First-principles data

compound & symmetry & case & theory & remark & result & measured \\
\hline
BiCdSbSn(11$\bar{2}$0) surface & R3m & 9.4 Å thick & PBEsol & - & specific surface energy 0.40 J/m2 & - \\
CoFe(010) surface & Cmmm & 16.2 Å thick & PET-OMat-S (machine-learned potential) & - & specific surface energy 2.30 J/m2 & - \\
CdZnO2 & R3m & - & SevenNet-l3i5 (machine-learned potential) & - & Voigt–Reuss–Hill shear modulus 24.78 GPa; E$_{Hill}$ 69.19 GPa; elastic tensor component C$_{11}$ 146.5 GPa; elastic tensor component C$_{12}$ 84.08 GPa; elastic tensor component C$_{13}$ 87.10 GPa; elastic tensor component C$_{33}$ 200.1 GPa & - \\
O$_6$ScY$_3$ & R3 & - & PBE & - & computed maximum gap around the Fermi energy 4.636 eV; computed occupied-unoccupied gap 4.636 eV & - \\
anti-CdI2-type CTa$_2$ & - & - & optB86b-vdW & - & N(E) within ~0.2 eV of E$_F$ 0.240 states/eV per atom; Fermi velocity averaged over the Fermi surface 4.517 10⁵ m/s & - \\
coloradoite (HgTe) & - & (110) face, 9.4 Å thick & SCAN & doubtful: it includes the strain energy of another functional's geometry & specific surface energy 0.14 J/m2 & - \\
LuS(10$\bar{1}$0) surface & P6$_3$/mmc & 9.4 Å thick & vdW-DF2 & - & DOS at E$_F$ 0.625 states/eV per atom & - \\
In$_5$Ta$_3$ & Im$\bar{3}$m & - & PET-OMAD-S (machine-learned potential) & - & mean atomic volume 19.7 Å^3/atom & - \\
Ag$_3$CuSn$_2$(010) surface & Immm & 8.4 Å thick & r2SCAN & - & work function 4.39 eV & - \\
CuAu-type NiPt & - & - & AM05 & - & N(E) within ~0.4 eV of E$_F$ 1.544 states/eV per atom; near-E$_F$ spin polarization -42.13 %; maximum spin magnetic moment on a single atom 0.726 μ_B & Ni0.5Pt0.5 (alloy, Fm-3m): ordered moment = 0.28 μB (for Ni, magnetic diffuse neutron scattering) \\
Ag & Fm$\bar{3}$m & - & PBE & - & mean atomic volume 17.8 Å^3/atom & volume = 16.87 Å³/atom (diffraction) \\
Al$_4$NP$_3$ & P$\bar{4}$3m & Ge replacing P, site fraction 1/12 & mBJ & - & maximum spin magnetic moment on a single atom 0.301 μ_B & - \\